compound  symmetry  case  functional  result  measured
MnSO4  Cmcm  -0.75% biaxial strain in the (100) plane  PBE  cell length a 5.350 Å; b 8.116 Å; c-axis lattice parameter 6.871 Å; crystal density 3.362 g/cm3; avg. NN distance r_NN 1.589 Å; min. S–1NN distance 1.473 Å  MnSO4 (Cmcm): a = 5.267, b = 8.046, c = 6.848 Å (diffraction, on the paper's own axes); unstrained MnSO4 (α, Cmcm): density 3.47 g/cm³ (X-ray density, from lattice constants)
Zn3InGaO6  R3m  uniaxial [0001] strain of +3%  MACE-MPA-0 (machine-learned potential)  V/N 12.5 Å³/atom  -
GeSc2Te4  Cccm  -  PBEsol  ΔH_f -0.81 eV per atom  -
tetragonal perovskite PbTiO3  -  -1% biaxial strain parallel to (001)  PBE  E_strained − E_unstrained 1.444 meV atom⁻¹; ⟨σ_∥⟩ (tension positive) -1.662 GPa  -